Computed values

## MnCoNi6 [P4/mmm], uniaxial [001] strain of +3%
MEAM (force field) results
energy relative to the unstrained structure: 4.486 meV per atom
longitudinal stress in uniaxial tension (+) or compression (−): 4.406 GPa

## LaAu2Si2 [I4/mmm], biaxial ε∥ = -1.5%, (001) plane
PET-MAD-S 1.6 (machine-learned potential) results
cell volume per atom: 19.2 Å³ per atom
experimental value: unstrained LaAu2Si2 (I4/mmm): volume = 19.15 Å³/atom (diffraction)

## K2MoCl3Br3 [R3m], uniaxial [0001] strain of -1.5%
PET-OMat-S (machine-learned potential) results
cell volume per atom: 30.8 Å³ per atom

## Lu3ZrTe4 [Pm-3m]
PET-OMAD-S (machine-learned potential) results
cell volume per atom: 26.4 Å³ per atom

## YAlO3 [R32], uniaxial [0001] strain of -1%
GGA-PBEsol results
cell volume per atom: 11.3 Å³ per atom
experimental value: unstrained YAlO3 (P63/mmc): volume = 12.34 Å³/atom (diffraction)

## YReOs2Si2 [Cmmm]
optB86b-vdW results
DOS near EF (about ±0.2 eV): 0.713 states/eV per atom

## GaAlPSb [Pmm2]
PET-OMat-S (machine-learned potential) results
remark: without LO-TO splitting
highest Γ-point phonon frequency: 381 cm-1

## cubic SrTiO3 [Pm-3m], -1.2% uniaxial strain along [111]
PBE0 results
theoretical direct band gap: 4.322 eV
experimental value: unstrained SrTiO3 (perovskite, Pm-3m): smallest direct gap = 3.75 eV (ellipsometry)

## In2CO [P-6m2]
MACE-MPA-0 (machine-learned potential) results
cell volume per atom: 15.7 Å³ per atom

## zinc-blende ZnSe [F-43m]
DFT-LDA results
cell volume per atom: 22.3 Å³ per atom
experimental value: volume = 22.76 Å³/atom (diffraction)

## VTaC2 [P4/mmm]
GGA-PBE results
lattice parameter a: 3.077 angstrom
unit cell dimension c: 4.334 angstrom
density: 10.36 g/cm³
mean nearest-neighbour distance: 2.167 angstrom

## LaOI [P4/nmm]
GGA-PBEsol results
formation energy per atom: -2.97 eV/atom

## AuCu2AsS4 [P-42m]
DFT-LDA results
DOS near EF (about ±0.2 eV): 0.405 states/eV per atom

## MgZn3O4 [P3m1]
MACE-MPA-0 (machine-learned potential) results
K0: 128 GPa

## Ge4S2TeSe [Pm]
GW (G0W0 from PBEsol) results
theoretical band-gap energy: 1.05 eV

## HgGeS2, atomically thin sheet
GGA-PBE results
remark: doubtful
conduction band minimum below the vacuum level: 5.52 eV

## ZrTi3Se8 [P-4m2]
DFT-LDA results
cell volume per atom: 21.7 Å³ per atom

## CuBr2 [P4/mmm]
PET-MAD-S 1.6 (machine-learned potential) results
remark: doubtful: it includes the strain energy of another functional's geometry
formation energy per atom: -0.23 eV/atom
experimental value: CuBr2 (C2/m): formation enthalpy = -141.8 kJ/mol (298.15 K)

## ZrNb5CN5 [P3m1], +2% uniaxial strain along [11-20]
PET-OMat-S (machine-learned potential) results
cell volume per atom: 11.3 Å³ per atom

## LiMn2O4 [Imma]
PBE+U results
lattice parameter a: 5.779 angstrom
lattice parameter b: 5.823 angstrom
unit cell dimension c: 8.784 angstrom

## SnGe3 [P-3m1], biaxial ε∥ = -1.6%, (0001) plane
HSE results
theoretical band-gap energy: 0.00 eV

## MgAg2 [Cmcm]
optB88-vdW results
DOS near EF (about ±0.2 eV): 0.322 states/eV per atom
total energy with respect to the C2/m structure: -49.93 meV per atom

## ScInN2 [P3m1], biaxial ε∥ = -2%, (0001) plane
r²SCAN results
cell volume per atom: 14.7 Å³ per atom

## Ti [Fm-3m]
DFT-LDA results
elastic constant C44: 53.39 GPa